DFT results

Within r2SCAN, BaO4W in Cmcm is found to have a K0 of 40 GPa. As measured, BaO4W (scheelite, I41/a) has a bulk modulus of 52 GPa (300 K, powder x-ray diffraction under pressure).